Simulation summary

compound; space group; system; theory; remark; result; lab value
trigonal In3As2P; P3m1, trigonal; -; GFN1-xTB (tight binding); -; "Hill-averaged shear modulus GH 16.56 GPa; isotropic Young's modulus in the Voigt–Reuss–Hill (VRH) scheme 45.32 GPa; elastic stiffness coefficient c11 83.14 GPa; elastic stiffness coefficient c12 46.41 GPa; elastic stiffness coefficient c13 41.90 GPa; elastic stiffness coefficient c33 90.67 GPa"; -
B1 NbC; -; -; DFT (PBEsol); -; "elastic stiffness coefficient c44 177.2 GPa; Poisson's ratio from the Hill-averaged bulk and shear moduli 0.225; vL (polycrystal) 8.839 km s⁻¹; shear sound speed (polycrystalline) 5.265 km s⁻¹; ΘD (elastic) 776.1 K"; C44 = 150 GPa (rock salt, single crystal), Poisson's ratio = 0.21 (fcc), Debye temperature = 761 K (calorimetric, per gram-atom of alloy, low-temperature heat capacity)
TiMoCu4; F-43m; on the lattice of TiMoCo4; DFT (PBEsol); -; magnetic moment 0.0 Bohr magnetons per atom; -
orthorhombic indium gold oxide (InAuO); Cmme, orthorhombic; -; DFT (PBE); -; E_form -0.3 eV atom⁻¹; -
W4S5Se3; P3m1; -1% biaxial strain in the (0001) plane; GFN1-xTB (tight binding); -; electron effective mass 0.78 m₀; -
monoclinic GeSiN2O; Cm, monoclinic; under uniaxial strain of +1.5% in the [100] direction; PET-MAD-S 1.6 (machine-learned potential); -; mean atomic volume 13 Å³/atom; -
triclinic barium calcium vanadium oxide (BaCa2V6O15); P1, triclinic; -; PBE+U; -; magnetic moment 0.0 Bohr magnetons per atom; -
CsPbCl2Br; P4/mmm; -; SCAN; -; calculated energy gap 1.9 eV; CsPbCl2Br (alloy, Pnma): band gap = 2.88 eV
w-BN; P63mc; +1.5% biaxial strain in the (0001) plane; DFT (LDA); -; hole effective mass (harmonic mean over directions) 0.712 m₀; -
cubic SrHF; F-43m, cubic; +1.5% (001) biaxial strain, out-of-plane dimension fixed; HSE06@PBE; -; calculated energy gap 5.8 eV; -
hexagonal ZnS; -; +2.4% (0001) biaxial strain; DFT (PBE); -; "min. optical phonon freq. at Γ (imag. as negative) 69.89 cm-1; mean high-frequency relative permittivity 5.878"; unstrained ZnS (F-43m): electronic permittivity = 5.13
tetragonal calcium titanium oxide (CaTiO3); P4mm, tetragonal; keeping the SrTiO3 lattice; r2SCAN+D3(BJ)-ATM; -; calculated energy gap 2.5 eV; unstrained CaTiO3 (Pnma): band gap = 3.5 eV (powder)
tetragonal MoW2Ge3Si3; I4mm, tetragonal; +1% (001) biaxial strain; DFT (PBEsol); doubtful: the average over energy may be far from the value at the Fermi level itself, and can even change the other way; electronic density of states near the Fermi level (within about 0.2 eV) 0.162 states/eV per atom; -
B2 CoFe; Pm-3m; -; BLYP; -; magnetic moment 2.3 Bohr magnetons per atom; saturation moment per atom = 2.35 μB (CuZn type, 0 K, ordered state)
Hf2ZrTi2N5; Imm2; +3% biaxial strain in the (001) plane, other dimensions held; vdW-DF-cx; -; "electronic density of states near the Fermi level (within about 0.2 eV) 0.391 states/eV per atom; E_strain 36.98 meV/atom; ⟨σ∥⟩ (tension positive) 16.80 GPa"; -
In4Ga4SSe7; Pm; -2.4% uniaxial strain along [010]; PBE+D3(BJ); -; "hole effective mass (harmonic mean over directions) 0.195 m₀; E_strain 3.501 meV/atom; uniaxial stress σ (positive in tension) -1.737 GPa"; -
magnesium chloride (MgCl2); -; 2D sheet; DFT (r2SCAN); -; "hole effective mass (harmonic mean over directions) 0.991 m₀; average two-dimensional elastic modulus E2D 41.07 N/m"; -
K2TeBr3I3; R3m; -; PET-OMat-S (machine-learned potential); without LO-TO splitting; highest optical phonon frequency at Γ 173 cm-1; -
orthorhombic ruthenium silicide (Ru5Si3); Pbam, orthorhombic; +1.6% (001) biaxial strain; DFT (PBEsol); -; "longest Si–neighbour distance in the first coordination sphere 3.141 angstrom; strain perpendicular to the (001) plane -1.399 %"; -
trigonal indium aluminum nitride (In5Al3N8); P3m1, trigonal; keeping the Ga5Al3N8 lattice; DFT (r2SCAN); -; calculated energy gap 1.4 eV; -
monoclinic lead titanium tin oxide (Pb3Ti2SnO9); Pm, monoclinic; [010] axis strained by +1.6%, remaining dimensions unchanged; DFT (PBE); doubtful; hole effective mass (harmonic mean over directions) 0.714 m₀; -
tetragonal AlPO4; I-4, tetragonal; -2% (001) biaxial strain; DFT (r2SCAN); -; strain perpendicular to the (001) plane 0.924 %; -
monoclinic nickel zinc oxide (Ni4ZnO5); C2/m, monoclinic; -; PBE+U; -; "unit-cell parameter a 9.944 angstrom; lattice parameter b 2.996 angstrom; unit cell dimension c 7.343 angstrom; conventional unit cell angle β 119.5 °"; -
orthorhombic niobium molybdenum sulfide (NbMo3S8); Imm2, orthorhombic; +1% (001) biaxial strain, out-of-plane dimension fixed; DFT (PBE); doubtful; electronic density of states near the Fermi level (within about 0.4 eV) 0.237 states/eV per atom; -
cubic BaZrO3; Pm-3m; -1.5% biaxial strain in the (001) plane; HSE06@PBE; -; calculated energy gap 5.0 eV; unstrained BaZrO3 (cubic perovskite, Pm-3m): band gap = 5.3 eV
monoclinic hafnium cobalt nickel silicide (HfCoNi2Si4); Pm, monoclinic; at 10 gigapascals; DFT (PBEsol); -; calculated energy gap 0.0 eV; -
rhombohedral titanium vanadium ruthenium oxide (TiV2RuO6); R3, rhombohedral; -; DFT (LDA); -; "electronic density of states near the Fermi level (within about 0.2 eV) 0.631 states/eV per atom; spin polarization P close to the Fermi level 74.38 %; max. atomic spin moment ms 1.653 μB"; -
cubic Pb2LiO6I; Fm-3m, cubic; -3% (111) biaxial strain; DFT (PBE); doubtful; hole effective mass (harmonic mean over directions) 1.652 m₀; -
tetragonal K3Cl2Br; I4/mmm, tetragonal; -; DFT (PBEsol); -; "elastic stiffness coefficient c33 40.90 GPa; elastic stiffness coefficient c44 5.89 GPa; Poisson's ratio from the Hill-averaged bulk and shear moduli 0.272; vL (polycrystal) 3.572 km s⁻¹; shear sound speed (polycrystalline) 2.001 km s⁻¹; ΘD (elastic) 208.8 K"; -
TaNbAs2; R-3m; -; DFT (r2SCAN); -; calculated energy gap 0.0 eV; -
trigonal Ni2Ru2SiGe; P3m1, trigonal; keeping the Co2Ni2SiGe lattice; DFT (PBE); -; "mean NN distance 2.367 angstrom; average distance from the Ru site to the atoms in its nearest-neighbour shell 2.581 angstrom"; -
RuAsP; Pmn21; -; PET-MAD-S 1.6+D3(BJ) (machine-learned potential); -; K0 152 GPa; -